Simulation summary

In experiments on SiO2 (P41212), the volume is 14.27 Å³/atom (diffraction).
Task: estimate the BKS (force field) result for alpha-cristobalite silica (P4₁2₁2, no. 92).
Answer: volume 13.2 A^3/atom

Task: estimate the rev-vdW-DF2 result for In substituting for Zr in TiZrS3Se (P3m1) (1 in 4).
Answer: theoretical energy gap between occupied and unoccupied states 0.000 eV

Q: What does GGA-PBEsol give for a Cu_Zr center in ZrHg₃ (Pm3̄m, no. 221) (1 in 8)?
A: The a is 4.357 angstrom, the average bond length at the dopant site (12 nearest neighbors) is 3.050 angstrom and the change in average atomic volume is -0.829 %.

Q: What does HSE06@PBE give for the (11-20) surface of InAl2P2As (P3m1) (4.0 Å film)?
A: The theoretical smallest valence-to-conduction band gap at the same k-point is 2.830 eV.

Q: What does MACE-MPA-0 (machine-learned potential) give for HfTiV₂O₈ (P1, no. 1)?
A: The volume is 11.0 A^3/atom.

Task: estimate the GGA-PBE result for Ni₆AsP₂ (P6̄, no. 174).
Answer: N(E) within ~0.4 eV of EF 0.552 states/eV per atom

Experiment gives Cu3Sn (Pmmn) a = 4.32, b = 5.49, c = 4.74 Å (diffraction, on the paper's own axes).
Task: estimate the GGA-PBEsol result for ε-Cu₃Sn (Pmmn, no. 59).
Answer: a 4.259 angstrom, lattice constant b 5.450 angstrom and c lattice constant 4.774 angstrom

Measurements on bulk BaSe (NaCl structure, Fm-3m) find a smallest direct gap of 3.66 eV (2 K, at X).
Task: estimate the TPSS result for rock-salt barium selenide(001) surface (Fm3̄m, no. 225) (6.6 Å film).
Answer: theoretical smallest valence-to-conduction band gap at the same k-point 2.143 eV

Q: What does GGA-PBE give for ZrSn₃Si₄S₂O₁₄ (Pm, no. 6)?
A: The theoretical Eg is 1.15 eV.

Measurements on C (graphene monolayer, P63/mmc) find a work function of 4.4 eV (monolayer, UPS).
Task: estimate the LDA result for a two-dimensional crystal of C (carbon) (R3̄m, no. 166) (1 layer).
Answer: electron work function 4.48 eV

Task: estimate the SevenNet-l3i5 (machine-learned potential) result for As substituting for Si in Li2Si (R-3m) (1 in 8).
Answer: substitutional energy -1.16 eV

When bulk Ga0.5In0.5P (CuPt-ordered, R3m) is measured, the band gap is 1.85 eV (298 K, ordered alloy, smallest gap observed).
Task: estimate the rSCAN result for the (11-20) surface of CuPt-ordered InGaP2 (R3m) (8.0 Å film).
Answer: theoretical smallest valence-to-conduction band gap at the same k-point 1.971 eV

Q: What does GGA-PBE give for InAuSb₂(112̄0) surface (R3m, no. 160) (9.0 Å film)?
A: The N(E) within ~0.2 eV of EF is 0.579 states/eV per atom.

Q: What does GGA-PBE give for BiSb₃Se₂Te₄ (Pm, no. 6)?
A: The theoretical Eg is 0.45 eV.

Q: What does MACE-MPA-0 (machine-learned potential) give for an Al_Ga⁰ center in GaAlO₃ (R3c, no. 161) (40-atom cell, from the pure elements)?
A: The E_form is -2.86 eV.

Task: estimate the GGA-PBEsol result for Li₄BaN₂ (I4₁/amd, no. 141).
Answer: C13 23.55 GPa, C33 124.1 GPa, C44 10.26 GPa, isotropic Poisson ratio (VRH) 0.321, aggregate compressional wave velocity VP 5.096 km s⁻¹ and polycrystalline transverse sound velocity 2.619 km s⁻¹

Experiment gives NaF (Fm-3m) a band gap of 11.5 eV (approximate value).
Task: estimate the r²SCAN result for rock-salt NaF (Fm-3m).
Answer: theoretical largest energy gap near the Fermi level 7.141 eV and theoretical energy gap between occupied and unoccupied states 7.141 eV

Task: estimate the WC result for the (010) surface of ScInN2 (C2/m) (8.0 Å film) (remark: doubtful: it includes the strain energy of another functional's geometry).
Answer: surface formation energy 2.35 J/m2

Q: What does PBE+D3(BJ) give for a two-dimensional crystal of PdTa₂S₃Se₃ (Cm, no. 8) (1 layer)?
A: The cleavage energy Ecl is 0.52 J/m2.

Q: What does MACE-MPA-0+D3(BJ) (machine-learned potential) give for In₄GaSb₂As₃ (Cm, no. 8)?
A: The polycrystalline shear modulus in the Voigt-Reuss-Hill approximation is 19.98 GPa, the E_VRH is 53.05 GPa, the largest normal-mode wavenumber at the simulation cell's Brillouin-zone center is 239.1 cm⁻¹, the alloy formation enthalpy from the Imm2 parent compounds In₄GaSb₅ and In₄GaAs₅ is 7.069 meV atom⁻¹, the isotropic Poisson ratio (VRH) is 0.328 and the calculated Vickers hardness (empirical relation) is 3.017 GPa.

Q: What does r²SCAN+D3(BJ) give for Al₂InGa₃N₆ (C2/m, no. 12)?
A: The ΔEf is -0.54 eV/atom.

Q: What does r²SCAN give for Ru substituting for Rh in MgRh2O4 (I41/amd) (1 in 8)?
A: The theoretical largest energy gap near the Fermi level is 0.538 eV and the theoretical energy gap between occupied and unoccupied states is 0.538 eV.

Task: estimate the PBE+D3(BJ) result for W substituting for Mo (next to 6 S) in MoSeS (P-3m1) (1 in 12).
Answer: a 3.211 angstrom, c lattice constant 24.82 angstrom, average bond length at the dopant site (6 nearest neighbors) 2.412 angstrom and change in average atomic volume 0.060 %

Q: What does GGA-PBE give for a V_Si⁰ center (site 1 of 2) in HfZrSi₂O₈ (I4̄m2, no. 119) (36-atom cell, from the pure elements) (remark: doubtful: it includes the strain energy of another functional's geometry)?
A: The E_form is 14.66 eV.